compound & space group & case & expt. & method & remark & result \\
\hline
cubic BaZrO3 & Pm-3m & at 3 GPa & - & PBE & - & lowest zone-centre optic mode frequency (negative when imaginary) 107.4 cm-1 \\
Al2B3N4P & Cm & - & - & rev-vdW-DF2 & - & computed minimum direct band gap 1.235 eV \\
ordered InSe0.5S0.5 & - & two-dimensional structure, +2% biaxial strain in its plane & - & PBEsol & doubtful & conduction band minimum below the vacuum level 5.0 eV \\
pre-perovskite PbTiO3 & I4/m & +1% uniaxial strain along [001] & unstrained PbTiO3 (I4/m): volume = 14.65 Å³/atom (293 K, diffraction) & PET-MAD-S 1.6 (machine-learned potential) & - & atomic volume 15 Å³ per atom \\
ordered Mg0.5Zn0.5O & R-3m & +3% uniaxial strain along [11-20] & - & r2SCAN & - & atomic volume 10 Å³ per atom \\
Ru2PtNi & P4/mmm & +2.4% uniaxial strain along [100] & - & PET-OMat-S (machine-learned potential) & - & atomic volume 14 Å³ per atom \\
pyrite-type CdSe2 & Pa-3 & - & - & PET-MAD-S 1.6 (machine-learned potential) & - & formation energy per atom -0.5 eV per atom \\
B1 SiC & - & - & SiC (24-layer polytype, R3m): volume = 10.37 Å³/atom (diffraction) & PBEsol & - & atomic volume 8 Å³ per atom \\
BiSbS3 & - & two-dimensional structure, -1.5% uniaxial strain in its plane, at right angles to a shortest lattice vector & - & HSE06@PBE & - & computed minimum direct band gap 1.677 eV \\
ordered Cd0.5Zn0.5Te & P3m1 & +1.5% biaxial strain in the (0001) plane & - & mBJ & - & electron effective mass m* 0.16 m_e \\
ZrN & P6_3/mmc & +1.6% biaxial strain in the (0001) plane, other dimensions held & - & PBEsol & doubtful & mean Fermi speed 4.625 10⁵ m/s \\
LiNiO2 & C2/m & +1.5% biaxial strain in the (100) plane & - & PBE & - & N(E) within ~0.2 eV of EF 0.297 states/eV per atom; mean Fermi speed 1.471 10⁵ m/s; degree of spin polarisation around EF 99.72 %; highest spin magnetic moment among all atomic sites 0.726 Bohr magnetons \\
ordered Mg0.25Zn0.75O & I-42m & +3% biaxial strain in the (001) plane, other dimensions held & - & PBEsol & - & E_strain 16.10 meV per atom; average in-plane normal stress (+ tensile, − compressive) 7.773 GPa \\
h-BN & P63/mmc & -1.6% uniaxial strain along [1-100] & unstrained BN (P63/mmc): volume = 9.04 Å³/atom (diffraction) & LDA & - & atomic volume 9 Å³ per atom \\
In2GaAlO6 & P-6m2 & - & - & SevenNet-0+D3(BJ) (machine-learned potential) & - & lowest zone-centre optic mode frequency (negative when imaginary) 83.27 cm-1 \\
ordered Sn0.6Ge0.4 & R-3m & - & - & LDA & - & formation energy per atom 0.3 eV per atom \\